First-principles data

We ran LDA on MgMnO₂ [P4/mmm, tetragonal] (cell parameters taken from MgFeO₂) and found that its density of states within about 0.2 eV of the Fermi level is 0.319 states/eV per atom, its mean Fermi velocity is 3.475 10⁵ m/s, its spin polarisation near the Fermi level is -15.87 % and its largest spin moment on one atom is 2.700 μB. When Ga4Se3S [P3m1] is calculated with r2SCAN+D3(BJ), the hole mass (harmonic mean over directions) is 0.368 m_e. We ran PBE on ordered Sn₀.₅Si₀.₅O₂ [Pnc2, orthorhombic] and found that its hole mass (harmonic mean over directions) is 1.856 m_e, its shear modulus (Hill average) is 41.93 GPa, its Young's modulus (Hill average) is 111.0 GPa, its Poisson's ratio (Hill average) is 0.323 and its longitudinal speed of sound in a polycrystal is 5.338 km/s. We ran GW (G0W0@PBE) on 2H-GaAs and found that its calculated band gap is 1.3 eV. In experiments on GaAs (F-43m), the band gap is 1.5 eV (0 K). When rock-salt PbTe [Fm3̄m, cubic] (ε = +2.4% along [001], all other strain components zero) is calculated with PBEsol, the energy relative to the unstrained cell is 6.636 meV/atom and the uniaxial stress, positive in tension is 2.609 GPa. We ran PBEsol on La₂Ag₁₇ [R3̄m, rhombohedral] and found that its volume is 19 Å³/atom. When ordered Ga₀.₁₂₅Al₀.₈₇₅N [P3m1, trigonal] is calculated with PBE, the lattice constant a is 3.139 Å, the lattice constant c is 20.19 Å, the density is 3.571 g/cm³ and the mean distance to the nearest neighbour is 1.909 Å. We ran vdW-DF-C09 on CuZnSn₂O₆ [R3, rhombohedral] and found that its density of states within about 0.2 eV of the Fermi level is 0.399 states/eV per atom, its spin polarisation near the Fermi level is -99.61 % and its largest spin moment on one atom is 0.595 μB. When LiTi₂O₄ spinel ((001) in-plane biaxial strain of +0.75%) is calculated with MACE-MPA-0 (machine-learned potential), the volume is 11 Å³/atom. In the lab, unstrained LiTi2O4 (Fd-3m) shows a volume of 10.55 Å³/atom (diffraction). We ran GFN1-xTB (tight binding) on ordered Ga₀.₇₅In₀.₂₅As₀.₇₅Sb₀.₂₅ [Cm, monoclinic] and found that its shear modulus (Hill average) is 23.51 GPa, its Young's modulus (Hill average) is 62.32 GPa, its Poisson's ratio (Hill average) is 0.325, its Vickers hardness (empirical estimate) is 3.550 GPa, its longitudinal speed of sound in a polycrystal is 4.071 km/s and its transverse speed of sound in a polycrystal is 2.072 km/s. We ran PBEsol on LaScFe₄ [F4̄3m, cubic] and found that its density is 7.580 g/cm³, its mean distance to the nearest neighbour is 2.641 Å, its lattice constant a is 7.093 Å and its mean distance from the La site to its 16 nearest neighbours is 2.975 Å. We ran optB88-vdW on HfZrTiTe₆ [P3m1, trigonal] ((0001) in-plane biaxial strain of -0.75%) and found that its density of states within about 0.2 eV of the Fermi level is 0.347 states/eV per atom, its energy relative to the unstrained cell is 1.136 meV/atom and its mean in-plane stress, positive in tension is -0.696 GPa. When wurtzite SnC ((0001) in-plane biaxial strain of +1.5%) is calculated with PBE0@PBE, the calculated band gap is 2.0 eV. We ran LAK on NbAl₅ [P6₃22, hexagonal] and found that its volume is 16 Å³/atom. We ran LDA on RuIrNi [I4mm] and found that its density of states within about 0.2 eV of the Fermi level is 1.308 states/eV per atom and its mean Fermi velocity is 3.648 10⁵ m/s. We ran SCAN on a sheet of GaTe and found that its hole mass (harmonic mean over directions) is 1.827 m_e. We ran MACE-MPA-0 (machine-learned potential) on ScGaAl2O6 [P-3m1] and found that its formation energy is -3.0 eV/atom. When CuAu-ordered GaAs₀.₅Sb₀.₅ is calculated with HSE06, the calculated band gap is 0.2 eV. Experiment gives GaAs0.5Sb0.5 (alloy, F-43m) a band gap of 0.81 eV. We ran PBE on Sn₇C [P4̄3m, cubic] ((001) in-plane biaxial strain of -3%) (remark: without LO-TO splitting) and found that its highest zone-center phonon frequency is 426 cm-1. We ran PBEsol on LiPd [R3̄m, rhombohedral] and found that its volume is 13 Å³/atom. In experiments on LiPd (P-6m2), the volume is 13.76 Å³/atom (diffraction). We ran PBEsol on Zn₂Sc₃AlO₈ [R3̄m, rhombohedral] ((0001) in-plane biaxial strain of +1%) and found that its volume is 11 Å³/atom. When ordered Zr₀.₅Ti₀.₅Se₂ [P4/mmm, tetragonal] is calculated with PBEsol, the formation energy is -0.9 eV/atom. We ran PBE+D3(BJ) on ordered GaTe₀.₅Se₀.₅ [P6̄m2, hexagonal] ((0001) in-plane biaxial strain of -1.2%) and found that its volume is 27 Å³/atom. When Hf4CN [I-4m2] (-2.25% biaxial strain in the (001) plane) is calculated with r²SCAN, the density of states within about 0.2 eV of the Fermi level is 0.325 states/eV per atom. When ordered W₀.₇₅Mo₀.₂₅S₂ [Imm2, orthorhombic] ((010) in-plane biaxial strain of +0.8%) is calculated with PBE+D3(BJ), the hole mass (harmonic mean over directions) is 0.633 m_e, the energy relative to the unstrained cell is 1.880 meV/atom and the mean in-plane stress, positive in tension is 2.313 GPa. We ran PBEsol on FePtPd2 [Fm-3m] (at 2 GPa) and found that its lattice constant a is 6.101 Å, its density is 13.56 g/cm³, its mean distance to the nearest neighbour is 2.642 Å, its shortest distance from Fe to its first shell of neighbours is 2.642 Å, its longest distance from Fe to its first shell of neighbours is 2.642 Å and its change in volume is -0.943 %. When ordered PbS₀.₅Se₀.₅ [P4/nmm, tetragonal] ((001) in-plane biaxial strain of +0.75%) is calculated with PET-MAD-S 1.6 (machine-learned potential), the energy relative to the unstrained cell is 1.281 meV/atom and the mean in-plane stress, positive in tension is 0.952 GPa. We ran LDA on Pb2SO5 [C2/m] (remark: doubtful: it includes the strain energy of another functional's geometry) and found that its formation energy is -1.7 eV/atom. As measured, Pb2SO5 (C2/m) has a formation enthalpy of -1182 kJ/mol, or -1.531 eV/atom (lanarkite, 298 K). When CaBi₂SnO₆ [R3̄, rhombohedral] ((0001) in-plane biaxial strain of +0.75%) is calculated with PBE (remark: doubtful), the mean electron effective mass is 0.60 m_e. We ran PBEsol on HgSTe4 [Pmmn] (at 1.5 GPa) (remark: doubtful) and found that its density of states within about 0.4 eV of the Fermi level is 0.454 states/eV per atom. We ran GFN1-xTB (tight binding) on ordered Si₀.₅Ge₀.₅ [Imm2, orthorhombic] (under biaxial strain of +1% in the (010) plane, other dimensions fixed) (remark: doubtful: the gap is so narrow that the bands may be inverted) and found that its mean electron effective mass is 0.26 m_e. When La₂ZnZrO₆ [Fm3̄m, cubic] is calculated with LDA (remark: doubtful), the hole mass (harmonic mean over directions) is 0.768 m_e.